Q: What does MACE-MPA-0 (machine-learned potential) give for tetragonal CaIn2S4 in I422, #97?
A: The cell volume per atom is 25 Å³ per atom.
As measured, CaIn2S4 (Fd-3m) has a volume of 22.33 Å³/atom (diffraction).

Q: What does PET-OMat-S (machine-learned potential) give for orthorhombic MnFeCo6 in Cmmm, #65?
A: The cell volume per atom is 10 Å³ per atom.

Task: estimate the SevenNet-0 (machine-learned potential) result for orthorhombic TaSn2 in Fddd, #70.
Answer: cell volume per atom 23 Å³ per atom
Experiment gives it a volume of 22.04 Å³/atom (diffraction).

Task: estimate the vdW-DF3-opt1 result for tetragonal Rh2CuAl3 in P4/mmm, #123.
Answer: cell volume per atom 13 Å³ per atom

Q: What does PET-OMAD-S (machine-learned potential) give for tetragonal Ag4TeO5 in I4/m, #87?
A: The cell volume per atom is 14 Å³ per atom.

Q: What does SevenNet-0 (machine-learned potential) give for monoclinic Ti3Ni3PtSb4 in Cm, #8?
A: The cell volume per atom is 19 Å³ per atom.

Q: What does r2SCAN give for monoclinic Sr2MgAl3 in Cm, #8?
A: The cell volume per atom is 27 Å³ per atom.
Experimentally, Sr2MgAl3 (P63/mmc) has a volume of 29.69 Å³/atom (293 K, diffraction).

Q: What does PBEsol give for Cd4Pd6SnPb in C2/m?
A: The cell volume per atom is 17 Å³ per atom.

Task: estimate the PET-OMat-S (machine-learned potential) result for monoclinic CoPdNi4 in C2/m, #12.
Answer: cell volume per atom 12 Å³ per atom

Task: estimate the PET-MAD-S 1.6 (machine-learned potential) result for wurtzite HgTe.
Answer: cell volume per atom 36 Å³ per atom
Measurements on HgTe (F-43m) find a volume of 33.85 Å³/atom (diffraction).

Task: estimate the PBEsol result for tialite (Al2TiO5).
Answer: cell volume per atom 10 Å³ per atom

Q: What does PET-OMat-S (machine-learned potential) give for tetragonal Co4PtPd2Ni3 in P4mm, #99 (at 15 GPa)?
A: The cell volume per atom is 11 Å³ per atom.

Q: What does MACE-MPA-0 (machine-learned potential) give for tetragonal BaAuSn3 in I4mm, #107 (-3% biaxial strain in the (001) plane)?
A: The cell volume per atom is 29 Å³ per atom.
Experimentally, unstrained BaAuSn3 (I4mm) has a volume of 27.75 Å³/atom (293 K, diffraction).

Q: What does PBEsol give for orthorhombic Sc8AsPBi6 in Immm, #71 (-1% biaxial strain in the (100) plane)?
A: The cell volume per atom is 24 Å³ per atom.

Task: estimate the PET-OMAD-S (machine-learned potential) result for triclinic Co8P8Te5Se3 in P1, #1.
Answer: cell volume per atom 16 Å³ per atom

Task: estimate the r2SCAN result for monoclinic Mo16AgAu in C2/m, #12 (-1.6% uniaxial strain along [100]).
Answer: cell volume per atom 16 Å³ per atom